Computed values

PBEsol gives VHf3C4 (space group Pm-3m) a formation energy of -0.7 eV/atom. PBEsol predicts that Sc3NbN4 (space group Pm-3m) has a bulk modulus B of 248 GPa. revPBE+D3(BJ) gives KCdCl3 (space group Pm-3m) (remark: doubtful: it includes the strain energy of another functional's geometry) a formation energy of -1.6 eV/atom. As measured, KCdCl3 (Pnma) has a formation enthalpy of -844.7 kJ/mol (298 K, quoted from Glushko's handbook). r2SCAN gives CuAg (space group P4/mmm) ([001] axis strained uniaxially by -3%) a density of 9.887 g/cc, a nearest-neighbor distance averaged over all atoms of 2.696 angstrom, a distance from silver to the closest atom in its first coordination shell of 2.696 angstrom, a longest Ag–neighbour distance in the first coordination sphere of 2.812 angstrom and a mean strain normal to the load axis of 1.358 %. When unstrained CuAg (amorphous) is measured, the density is 9.75 g/cm³ (metallic glass). optB88-vdW gives Li2TiO3 (space group C2/c) a theoretical band gap of 2.5 eV. PBEsol gives AlGaO3 (space group R3c) a density of 5.272 g/cc, a nearest-neighbor distance averaged over all atoms of 1.885 angstrom, a unit-cell parameter a of 4.890 angstrom, a lattice constant c of 13.20 angstrom and an average distance from the Ga site to its 6 nearest neighbors of 2.005 angstrom. rigid-ion Morse (force field) gives SnTi3O8 (space group Immm) a mean atomic volume of 11 Å^3/atom. PBE+U gives CrNaKO3 (space group C2/c) a formation energy of -2.1 eV/atom. MACE-MPA-0 (machine-learned potential) gives MgNb (space group Pm-3m) a mean atomic volume of 19 Å^3/atom. PBE predicts that ZrHfSr2O6 (space group Pmm2) has a mean atomic volume of 14 Å^3/atom. rev-vdW-DF2 predicts that NiIrGeSi (space group Pm) (-1.5% equibiaxial strain in (001)) has a theoretical band gap of 0.0 eV. r2SCAN gives AlGa3Sb4 (space group Cc) a theoretical band gap of 0.6 eV. PBE+D3(BJ) predicts that GeSn2Cu3O6 (space group Pmm2) (at 6 GPa) has a spin polarization P close to the Fermi level of -22.63 %. r2SCAN gives Tl3SbS3 (space group R3m) ([11-20] axis strained uniaxially by +2.25%) a theoretical band gap of 1.8 eV. In the lab, unstrained Tl3SbS3 (R3m) shows a band gap of 1.78 eV (optical spectroscopy). HSE06@PBE predicts that HfSiO4 (space group P-6m2) (-1.5% equibiaxial strain in (0001)) has a theoretical band gap of 6.3 eV. In the lab, unstrained HfSiO4 (amorphous) shows a band gap of 6.0 eV. PBE predicts that WAlN2 (space group P3m1) has a formation energy of -0.4 eV/atom. PBE gives Zn2NiPd (space group P4/mmm) a DOS near EF (about ±0.2 eV) of 0.423 states/eV per atom and an average electron speed at the Fermi level of 5.739 10⁵ m/s. PBEsol predicts that Zn2SeS (space group P3m1) ([11-20] axis strained uniaxially by -1%) has a frequency of the lowest Γ-point optical mode (negative values denote imaginary frequencies) of 44.51 1/cm, an average high-frequency dielectric constant of 6.637 and a directionally averaged long-wavelength refractive index of 2.576. GW (G₀W₀@PBE) gives PbSnSeTe (space group Pmn2_1) (remark: doubtful: the k-points may have missed a band edge, or a crossing of bands) a theoretical band gap of 0.8 eV. PBE predicts that Sn2Sr (space group P4_332) has a mean atomic volume of 36 Å^3/atom. HSE06@PBE gives MgCdSe2 (space group R3m) a theoretical minimum direct energy gap of 2.192 eV. PBEsol gives Cd2HgSeTe2 (space group P3m1) a density of 6.499 g/cc, a nearest-neighbor distance averaged over all atoms of 2.728 angstrom, a unit-cell parameter a of 4.510 angstrom, a lattice constant c of 11.02 angstrom and an average distance from the Cd site to its 4 nearest neighbors of 2.743 angstrom. LDA gives Ti2SeS (space group Imm2) (+0.75% equibiaxial strain in (100)) (remark: doubtful) a DOS near EF (about ±0.2 eV) of 0.189 states/eV per atom. PBEsol predicts that a two-dimensional crystal of GaS (with the lattice vectors of GaSe) has an electron affinity of 4.5 eV. r2SCAN gives NiPtIrFe3 (space group P4mm) (remark: not the ground state) a magnetization M of 1.9 μB/atom. HSE03 predicts that ZrSiO4 (space group Cmmm) (with the lattice vectors of TiSiO4) has a theoretical band gap of 2.6 eV. Measurements on unstrained ZrSiO4 (amorphous) find a band gap of 6.0 eV. r2SCAN gives FeSr2O3Cl (space group P4/nmm) (↑↓↑↓ spin stacking of (100) planes) a magnetization M of 0.0 μB/atom. r2SCAN predicts that a two-dimensional crystal of GaIn3Se3S (remark: doubtful) has an electron affinity of 3.9 eV. LDA predicts that B4P2AsSb (space group Pmm2) ([001] axis strained uniaxially by +2%) (remark: without LO-TO splitting) has a top zone-centre optical mode of 738 1/cm. PET-MAD-S 1.6 (machine-learned potential) gives Pd2BaCTe (space group P4mm) a formation energy of -0.2 eV/atom. PBEsol0 gives SnGeSe2 (space group Pm) (remark: doubtful: the step to a band edge, which was taken from another method's bands, may not hold here) a theoretical band gap of 0.8 eV. PBE predicts that TaVO5 (space group Pmn21) (+0.8% biaxial strain in the (010) plane) has a mean atomic volume of 13 Å^3/atom. In experiments on unstrained TaVO5 (Pnma), the volume is 16.19 Å³/atom (diffraction).